DFT results

Compound  Space group  System  Functional  Remark  Result  experimental value
anti-NiAs-type NbN  -  at 10 GPa  PET-OMAD-S (machine-learned potential)  -  C44 213.9 GPa; VRH Poisson's ratio 0.267; polycrystalline longitudinal sound velocity 8.193 km s⁻¹; polycrystalline transverse sound velocity 4.621 km s⁻¹; elastic Debye temperature θD 707.6 K  NbN (hexagonal epsilon-NbN, P63/mmc) at ambient pressure: Poisson's ratio 0.272 (ceramic, 300 K, ultrasonic interferometry), longitudinal speed of sound 8.77 km/s (ceramic, 300 K, ultrasonic interferometry), transverse speed of sound 4.91 km/s (ceramic, 300 K, ultrasonic interferometry), Debye temperature 738 K (ceramic, 300 K, from elastic constants, ultrasonic interferometry)
Co2PdPt5  I4/mmm  -  EAM (force field)  -  elastic Debye temperature θD 293.5 K  -
Bi2TmO4Br  P4/mmm, #123  +1.5% biaxial strain in the (001) plane  r2SCAN meta-GGA  -  magnetic moment 0.25 μ_B/atom  -
Be2Sn2P3As  C2  -2.4% biaxial strain in the (001) plane  DFT (PBEsol)  -  strain-induced change in total energy 11.13 meV/atom; average of the two in-plane principal stresses (tension taken as positive) -3.781 GPa  -
Zn5S4Se  R3m, #160  -  Stillinger-Weber (force field)  -  C44 25.38 GPa; VRH Poisson's ratio 0.353; polycrystalline longitudinal sound velocity 5.234 km s⁻¹; polycrystalline transverse sound velocity 2.498 km s⁻¹; elastic Debye temperature θD 305.9 K  -
ZnCd3Se3Te  Cm, #8  -  rSCAN  -  calculated smallest valence-to-conduction band gap at the same k-point 0.853 eV  -
PdNi5Ti2  C222, #21  -  PET-OMat-S (machine-learned potential)  -  average volume per atom 12.4 A^3/atom  -
In2Au3AgPd6  Cm, #8  -  DFT (PBEsol)  without LO-TO splitting  highest phonon wavenumber at q = 0 (without LO–TO splitting) 199 cm⁻¹  -
CuPt4  I4/m  -  MACE-MPA-0 (machine-learned potential)  -  average volume per atom 15.0 A^3/atom  -
SnHfSc2C  P4/mmm, #123  -  LDA (VWN)  -  calculated band gap Eg 0.00 eV  -
SnPbSi  P-3m1  -  AM05  -  mean density of states in a window of roughly ±0.2 eV centred on EF 0.267 states/eV per atom  -
SbAlF6  R-3, #148  -  PET-OMat-S (machine-learned potential)  -  Hill-averaged shear modulus GH 23.07 GPa; VRH-averaged elastic modulus E 48.79 GPa; C11 46.36 GPa; C12 -13.51 GPa; C13 15.32 GPa; C33 56.02 GPa  -
GaAlAu4Mg2Ca2  C222, #21  -1.5% biaxial strain in the (010) plane  PET-OMat-S (machine-learned potential)  without LO-TO splitting  highest phonon wavenumber at q = 0 (without LO–TO splitting) 305 cm⁻¹  -
SnGaMn  I4mm, #107  -  DFT-LDA  not the ground state  magnetic moment 0.00 μ_B/atom  -
SbLaO3  R3m  -  PBEsol+SOC  -  CBM effective mass 0.80 m₀  -
NaRhSSe  R3m  -  DFT-LDA  -  CBM effective mass 0.30 m₀  -
Au2InSn  Pm  -  MACE-MPA-0 (machine-learned potential)  -  K0 62 GPa  -
BiSbTi4O11  Cm, #8  -  DFT (PBEsol)  -  E_f -2.59 eV/atom  -
Zr3Al  Pmmn  on the lattice of Zr3Sn  r2SCAN+D3(BJ)  doubtful: the average over energy may be far from the value at the Fermi level itself, and can even change the other way  mean density of states in a window of roughly ±0.2 eV centred on EF 0.852 states/eV per atom  -
SnRh6Sb  Fm-3m, #225  -  PBEsol+SOC  -  mean density of states in a window of roughly ±0.2 eV centred on EF 0.969 states/eV per atom  -
YAuP  P-6m2  -  DFT (PBEsol)  -  theoretical density 9.047 g/cm^3; average nearest-neighbor distance 2.629 angstrom; lattice parameter a 4.157 angstrom; cell parameter along the c axis 3.886 angstrom; average distance from the Au site to its 3 nearest neighbors 2.400 angstrom  -
PdMo3Se8  R-3, #148  -  DFT-LDA  -  magnetic moment 0.26 μ_B/atom  -
8H-SiC  P63mc  -1.5% uniaxial strain along [1-100]  r2SCAN+D3(BJ)-ATM  without LO-TO splitting  highest phonon wavenumber at q = 0 (without LO–TO splitting) 979 cm⁻¹  unstrained SiC (3C (zinc blende), F-43m): highest zone-centre phonon 797.5 cm⁻¹ (292 K, FTIR reflectance)
PtCo3Al4  P4/mmm  -  vdW-DF2  -  average volume per atom 13.3 A^3/atom  -
Ba4TeSe3  R-3m, #166  -  SevenNet-l3i5 (machine-learned potential)  -  average volume per atom 38.9 A^3/atom  -
VTaY2O8  I-4m2, #119  -  r2SCAN meta-GGA  -  average κL at 300 K 4.006 W/(m K); phonon thermal conductivity perpendicular to the c-axis at 300 K 3.800 W/(m K); lattice thermal conductivity κL along c at 300 K 4.418 W/(m K); average lattice thermal conductivity of the isotopically pure crystal at 300 K 4.008 W/(m K)  -
Sc2LaO4I  P4/mmm, #123  -  DFT (PBEsol)  without LO-TO splitting  highest phonon wavenumber at q = 0 (without LO–TO splitting) 545 cm⁻¹  -
Bi2Te2SeS  P-1, #2  -  r2SCAN meta-GGA  -  lowest zone-center optical phonon frequency (negative if imaginary) 34.86 cm⁻¹  -
In2GeS  I-42d, #122  -  r2SCAN meta-GGA  -  ω_max(Γ) of the simulation cell 245.2 cm⁻¹  -
WMgSe4  C2/c, #15  -  evGW0@r2SCAN  -  calculated band gap Eg 0.85 eV  -
Li2HgCl3I  P1  -  DFT-LDA  -  E_f -1.36 eV/atom  -
Ga2In2N3Sb  Amm2, #38  -  HSE06 hybrid DFT  doubtful  mean density of states in a window of roughly ±0.2 eV centred on EF 0.109 states/eV per atom  -